Computed values

With SCAN, we obtain for Ta2ZrTiO8 (Pmm2) a magnetic moment of 0.09 μB per atom. Calculations on Na2Au (I4/mcm) with LDA yield a volume of 23.1 Å³ per atom. When it is measured, the volume is 25.31 Å³/atom (diffraction). Calculations on Sn4S4Se3Te (P3m1) (+2% uniaxial strain along [11-20]) with PBE+D3(BJ) yield a volume of 24.8 Å³ per atom. With r2SCAN+rVV10, we obtain for Li₂TaNbO₆ (#146) (under 4 GPa pressure) a hole mass (harmonic mean over directions) of 2.288 m_e.